First-principles data

With r2SCAN+D3(BJ), we obtain for BiSbSe2Te [No. 11] (at p = 3 GPa) (remark: without LO-TO splitting) a maximum zone-center phonon frequency (no LO-TO splitting) of 194 cm-1. Experiment gives BiSbSe2Te (alloy, R-3m) at ambient pressure a highest zone-centre phonon of 186.6 cm⁻¹ (5 K, Raman). With PBEsol, we obtain for the calcium magnesium sulfide Ca2MgS3 [No. 9] (remark: without LO-TO splitting) a maximum zone-center phonon frequency (no LO-TO splitting) of 313 cm-1. Calculations on VRuPtPd [Pmmm] with PBEsol (remark: without LO-TO splitting) yield a maximum zone-center phonon frequency (no LO-TO splitting) of 230 cm-1. With PBEsol, we obtain for Hg4Se3S [Amm2] (-4.5% uniaxial strain along [010], other dimensions held) (remark: without LO-TO splitting) a maximum zone-center phonon frequency (no LO-TO splitting) of 257 cm-1. Calculations on Zn4OTe3 [P-43m] (+3% biaxial strain in the (001) plane, other dimensions held) with r²SCAN (remark: without LO-TO splitting) yield a maximum zone-center phonon frequency (no LO-TO splitting) of 299 cm-1. Calculations on intermetallic MoNi [No. 123] (cell parameters taken from MoIr) with HISS (remark: doubtful: the cells may be in different spin or electronic states, so their differences needn't come from the stated change; without LO-TO splitting) yield a maximum zone-center phonon frequency (no LO-TO splitting) of 237 cm-1. Calculations on the tantalum vanadium carbide TaV5C3 [No. 146] with PBEsol (remark: without LO-TO splitting) yield a maximum zone-center phonon frequency (no LO-TO splitting) of 737 cm-1. With r²SCAN, we obtain for Ga5N3P2 [No. 160] (remark: without LO-TO splitting) a maximum zone-center phonon frequency (no LO-TO splitting) of 655 cm-1. Calculations on TiPtS2Se2 [No. 164] (at p = 6 GPa) with BEEF-vdW (remark: without LO-TO splitting) yield a maximum zone-center phonon frequency (no LO-TO splitting) of 340 cm-1. With r²SCAN, we obtain for SrCu [R-3m] (-2% uniaxial strain along [0001]) (remark: without LO-TO splitting) a maximum zone-center phonon frequency (no LO-TO splitting) of 172 cm-1. Calculations on intermetallic TiAg3 [No. 194] ((0001) in-plane biaxial strain of -2%) with r²SCAN (remark: doubtful; without LO-TO splitting) yield a maximum zone-center phonon frequency (no LO-TO splitting) of 211 cm-1. With PBEsol, we obtain for the zirconium carbide Zr2C [No. 162] (remark: without LO-TO splitting) a maximum zone-center phonon frequency (no LO-TO splitting) of 553 cm-1. With PET-MAD-S 1.6 (machine-learned potential), we obtain for famatinite Cu3SbS4 [I-42m] (+2.4% biaxial strain in the (100) plane, other dimensions held) (remark: without LO-TO splitting) a maximum zone-center phonon frequency (no LO-TO splitting) of 294 cm-1. As measured, Cu3SbS4 (I-42m) has a highest zone-centre phonon of 340 cm⁻¹ (nanostructure, micro-Raman). Calculations on the cesium lithium bismuth bromide CsLi2BiBr6 [No. 148] ((10-10) in-plane biaxial strain of +0.5%) with PBEsol (remark: without LO-TO splitting) yield a maximum zone-center phonon frequency (no LO-TO splitting) of 254 cm-1. With PET-OMat-S (machine-learned potential), we obtain for intermetallic BaSrZn4 [No. 191] (remark: without LO-TO splitting) a maximum zone-center phonon frequency (no LO-TO splitting) of 138 cm-1. Calculations on InGaSSe [No. 186] with r2SCAN+D3(BJ) (remark: without LO-TO splitting) yield a maximum zone-center phonon frequency (no LO-TO splitting) of 312 cm-1. With PBEsol, we obtain for intermetallic ZrMoZn4 [No. 216] ((111) in-plane biaxial strain of +0.5%) (remark: without LO-TO splitting) a maximum zone-center phonon frequency (no LO-TO splitting) of 325 cm-1. Calculations on In5AlAs2Sb4 [No. 156] ((0001) in-plane biaxial strain of +2%) with r²SCAN (remark: without LO-TO splitting) yield a maximum zone-center phonon frequency (no LO-TO splitting) of 341 cm-1. Calculations on CdZn4Se4Te [No. 160] (at p = 0.5 GPa) with Stillinger-Weber (force field) (remark: without LO-TO splitting) yield a maximum zone-center phonon frequency (no LO-TO splitting) of 328 cm-1. Calculations on the sodium rhodium fluoride NaRhF6 [No. 148] with r²SCAN (remark: without LO-TO splitting) yield a maximum zone-center phonon frequency (no LO-TO splitting) of 642 cm-1. Calculations on Pt4AlGa3Ge4 [P-43m] (-1% uniaxial strain along [001]) with CHGNet 0.3.0 (machine-learned potential) (remark: without LO-TO splitting) yield a maximum zone-center phonon frequency (no LO-TO splitting) of 158 cm-1. Calculations on the copper thallium selenide CuTlSe2 [No. 115] with PET-OMAD-S (machine-learned potential) (remark: without LO-TO splitting) yield a maximum zone-center phonon frequency (no LO-TO splitting) of 191 cm-1. Calculations on the nickel silicide NiSi2 [No. 225] ([110], [001] shear strain component = +6.75%) with PBEsol (remark: without LO-TO splitting) yield a maximum zone-center phonon frequency (no LO-TO splitting) of 353 cm-1. Calculations on the cadmium mercury zinc telluride Cd2Hg2ZnTe5 [No. 160] with PBEsol (remark: without LO-TO splitting) yield a maximum zone-center phonon frequency (no LO-TO splitting) of 179 cm-1. With PBEsol, we obtain for intermetallic TiAgCu4 [No. 216] ([001], [110] shear strain component = +1.5%) (remark: without LO-TO splitting) a maximum zone-center phonon frequency (no LO-TO splitting) of 367 cm-1. With PBEsol, we obtain for CdHg5Te6 [P3m1] (-1.6% uniaxial strain along [0001]) (remark: without LO-TO splitting) a maximum zone-center phonon frequency (no LO-TO splitting) of 151 cm-1. With HSE06, we obtain for intermetallic NbPt [No. 51] (+1.6% uniaxial deformation along [001]) (remark: without LO-TO splitting) a maximum zone-center phonon frequency (no LO-TO splitting) of 212 cm-1. With PET-OMAD-S (machine-learned potential), we obtain for WC-type MoN [P-6m2] (remark: without LO-TO splitting) a maximum zone-center phonon frequency (no LO-TO splitting) of 484 cm-1. Calculations on the tin silicide SnSi3 [No. 59] with LDA (remark: without LO-TO splitting) yield a maximum zone-center phonon frequency (no LO-TO splitting) of 494 cm-1. Calculations on the strontium gold indium germanide SrAuIn2Ge [No. 107] (-0.5% uniaxial deformation along [110]) with PET-OMat-S (machine-learned potential) (remark: without LO-TO splitting) yield a maximum zone-center phonon frequency (no LO-TO splitting) of 186 cm-1. With r²SCAN, we obtain for intermetallic ZnRh2Ga [No. 225] (remark: without LO-TO splitting) a maximum zone-center phonon frequency (no LO-TO splitting) of 219 cm-1. Calculations on TaWS3Te [P3m1] with r2SCAN+D3(BJ) (remark: without LO-TO splitting) yield a maximum zone-center phonon frequency (no LO-TO splitting) of 399 cm-1.